First-principles data

Task: estimate the sX-LDA result for half-Heusler LiMgN.
Answer: calculated lowest direct bandgap 3.159 eV
When LiMgN (alloy, Fm-3m) is measured, the band gap is 3.3 eV.

Task: estimate the hybrid DFT (HSE06) result for Se substituting for P in InAl4PAs4 [Cm, #8] (1 in 5).
Answer: calculated largest energy gap near the Fermi level 1.942 eV and calculated energy gap between occupied and unoccupied states 0.000 eV

Q: What does hybrid DFT (HSE06) give for a (001)-oriented In2BiTe surface [Cmcm, #63] (15.3 Å film)?
A: The calculated E_g is 0.00 eV.

Q: What does rSCAN give for Mo substituting for Cr (9-fold site) in Cr5B2P [Fmmm, #69] (1 in 20)?
A: The DOS near E_F (about ±0.4 eV) is 0.937 states/eV per atom.